Simulation summary

formula & symmetry & case & functional & remark & result & expt. \\
\hline
In2AlAs3 & No. 156 & - & PET-OMAD-S (machine-learned potential) & - & ΔH_f -0.25 eV/atom & - \\
NbNiGe & No. 139 & - & MACE-MPA-0 (machine-learned potential) & without LO-TO splitting & highest Γ-point phonon frequency 270 cm⁻¹ & - \\
HgZn3SeTe3 & No. 38 & - & GGA-PBEsol & - & ΔH_f -0.35 eV/atom & - \\
Sr3V2O8 & R-3m & +3% biaxial strain in the (10-10) plane & HSE & - & theoretical smallest direct gap 5.418 eV & unstrained Sr3V2O8 (R-3m): optical gap 3.75 eV (powder, diffuse reflectance edge) \\
ZrTi2Ru3 & P4/mmm & - & PET-OMAD-S (machine-learned potential) & - & elastic stiffness constant C44 69.76 GPa; ν (Hill average) 0.305; longitudinal sound velocity v_l (polycrystalline) 5.900 km s⁻¹; polycrystalline transverse sound velocity 3.125 km s⁻¹; Debye temperature (elastic) 421.4 K & - \\
tetragonal zirconium(IV) oxide & - & sheared by +3% between the [100] and [001] axes & HSE & - & theoretical energy band gap 5.72 eV & unstrained ZrO2 (tetragonal, P42/nmc): band gap 5.8 eV \\
Sc3TiBi2P2 & P3m1 & - & GGA-PBEsol & - & ΔH_f -1.06 eV/atom & - \\
Fe3Ni & No. 194 & - & HSE & not the ground state & total magnetic moment per atom 2.51 μB per atom & - \\
InB2AlSb4 & No. 160 & - & GGA-PBEsol & - & ΔH_f 0.37 eV/atom & - \\
L11 PtCu & - & pressure: 3 GPa & MEAM (force field) & - & lowest optical-branch frequency at the BZ center (negative for an imaginary mode) 101.1 cm⁻¹ & - \\
Mg2Hg3Te5 & No. 119 & - & HLE16 & - & m_e* 0.11 m_0 & - \\
LiTlRuH6 & No. 149 & - & LDA & - & m_e* 0.64 m_0 & - \\
Na2Li2PtO4 & No. 12 & - & mBEEF & doubtful: the cell isn't fully relaxed & theoretical smallest direct gap 2.235 eV & - \\
MgBeSe2 & Cm & - & GGA-PBEsol & - & G_VRH 26.23 GPa; polycrystalline Young's modulus (Hill) 68.84 GPa; ν (Hill average) 0.312; longitudinal sound velocity v_l (polycrystalline) 5.054 km s⁻¹; polycrystalline transverse sound velocity 2.642 km s⁻¹ & - \\
Hf2TaAl & No. 123 & - & GGA-PBEsol & - & ΔH_f -0.16 eV/atom & - \\
GeSi3C6 & Cm & at 10 GPa & HSEsol & - & theoretical energy band gap 0.00 eV & - \\
CsSrH2F & No. 123 & pressure: 1 GPa & LDA & - & cell volume per atom 20.1 Å3/atom & - \\
V2Ag5Au3 & No. 38 & - & AM05 & doubtful: it includes the strain energy of another functional's geometry & ΔH_mix relative to VAu4 (I4/mmm) and VAg4 (I4/mmm) 21.39 meV atom⁻¹ & - \\
Lu4SnC2P & No. 187 & - & r²SCAN & without LO-TO splitting & highest Γ-point phonon frequency 512 cm⁻¹ & - \\
Na3Ba3AsSb2 & No. 189 & - & GGA-PBEsol & doubtful & relative permittivity ε_r (electronic contribution, averaged over directions) 9.893; orientationally averaged refractive index in the long-wavelength limit 3.145 & - \\
SrLaPdIn & F-43m & - & GGA-PBEsol & - & lowest optical-branch frequency at the BZ center (negative for an imaginary mode) 28.53 cm⁻¹ & - \\
Sb2S2Te & No. 166 & -0.75% (0001) biaxial strain & rev-vdW-DF2 & - & theoretical energy band gap 0.69 eV & - \\
CoPtGe & No. 216 & cell parameters taken from RhPtGe & HSE & doubtful & total magnetic moment per atom 0.48 μB per atom & - \\
AgCuTlInSe4 & No. 82 & - & PET-OMat-S (machine-learned potential) & - & cell volume per atom 27.7 Å3/atom & - \\